Simulation summary

LAK gives hexagonal tungsten tetraboride (space group P63/mmc, No. 194) a shear modulus (isotropic average) of 223 GPa, a Young's modulus of a randomly oriented polycrystal of 536 GPa, a polycrystalline Poisson's ratio ν of 0.202, a single-crystal elastic constant C11 of 586 GPa, a single-crystal elastic constant C12 of 106 GPa and a single-crystal elastic constant C13 of 93.8 GPa.
vdW-DF-cx predicts that cubic BST50 (space group Fm-3m, No. 225) has a calculated minimum direct band gap of 1.84 eV. Experimentally, BaSrTi2O6 (alloy, Pm-3m) has a smallest direct gap of 3.96 eV (film, optical transmittance).
B3LYP predicts that hauerite (manganese disulfide) has a spin magnetic moment of Mn of 4.42 μ_B. Measurements on MnS2 (Pa-3) find an ordered moment of 5 μB (pyrite, for Mn).
HSE06+D3 predicts that Cs2HfF6 (space group P-3m1) has an a of 6.359 Å and a unit-cell edge length c of 4.959 Å. In experiments on it, a = 6.39, c = 5 Å (hexagonal, powder, X-ray diffraction card).
RPBE gives monoclinic Bi3O4Cl (space group C2/c, No. 15) a calculated electronic band gap of 2.69 eV. As measured, it has an optical gap of 2.79 eV (powder, indirect).
B3LYP gives orthorhombic silver iodate (space group Pca21, No. 29) a calculated minimum direct band gap of 4.38 eV. Measurements on it find a band gap of 3.4 eV (approximate value).
MS2 gives C14 TiCr2 (space group P63/mmc, No. 194) a single-crystal elastic constant C33 of 320 GPa, a single-crystal elastic constant C44 of 49.2 GPa and a single-crystal elastic constant C66 of 89.3 GPa.
r2SCAN0, Reuss's bound, as under hydrostatic pressure predicts that calcite CaCO3 (space group R-3c) has a compression modulus of 82 GPa. When CaCO3 (R-3c) is measured, the bulk modulus is 74 GPa (calcite).